When Sr2ZnTeO6 (C2/m) is measured, the band gap is 4.14 eV (powder, 298 K, diffuse reflectance). double perovskite Sr₂ZnTeO₆ in I4/m was studied in r²SCAN+rVV10, where its computed smallest direct band-gap energy E_g,dir equals 2.52 eV.

When Ba2BiNbO6 (double perovskite, R-3) is measured, the smallest direct gap is 3.24 eV (film, UV-vis transmission and reflection). Within HSE06, Ba2BiNbO6 in R-3 is found to have a computed smallest direct band-gap energy E_g,dir of 3.14 eV.

Within HSE06, Ba₂ZnP₂ in Ibam is found to have a computed smallest direct band-gap energy E_g,dir of 1.42 eV.

Within r²SCAN+rVV10, Ba₂NI in P3̄m1 is found to have a computed smallest direct band-gap energy E_g,dir of 1.61 eV.

KAuSe in Cmcm was studied in HSE06, where its computed smallest direct band-gap energy E_g,dir equals 2.98 eV and its theoretical density equals 5.52 g/cm^3.

Within HSE06, LiTl₂ScCl₆ in R3̄ is found to have a computed smallest direct band-gap energy E_g,dir of 5.09 eV.

WOSCl in C2 was studied in r2SCAN, where its computed smallest direct band-gap energy E_g,dir equals 1.09 eV.

Within HSE06, BaS2 in C2/c is found to have a computed smallest direct band-gap energy E_g,dir of 2.73 eV.

Within HSE06, Y₂CBr₂ in R3̄m is found to have a computed smallest direct band-gap energy E_g,dir of 1.66 eV.

Experimentally, InAs (F-43m) has a band gap of 0.36 eV. zinc-blende InAs in F-43m was studied in HSE06, where its computed smallest direct band-gap energy E_g,dir equals 0.43 eV.

TlMnIO6 in P312 was studied in r²SCAN+U, where its computed smallest direct band-gap energy E_g,dir equals 2.09 eV.

Within HSE06, HgTaF₆ in C2/m is found to have a computed smallest direct band-gap energy E_g,dir of 5.03 eV, a computed E_g (with SOC) of 4.99 eV, a theoretical density of 4.78 g/cm^3 and an energy relative to competing phases of -16 meV per atom.